We ran r2SCAN meta-GGA on Si3N4 in C2/m and found that its bulk modulus B0 is 183 GPa. When Si3N4 (P63/m) is measured, the bulk modulus is 270 GPa (equation of state).
When ordered Hg0.25Zn0.75 in P6_3/mmc is calculated with r²SCAN+rVV10, the bulk modulus B0 is 68 GPa.
When FeZrSi2 in Pbam is calculated with r2SCAN meta-GGA, the bulk modulus B0 is 142 GPa.
We ran r2SCAN meta-GGA on Pd5Se2 in C2/c and found that its bulk modulus B0 is 128 GPa.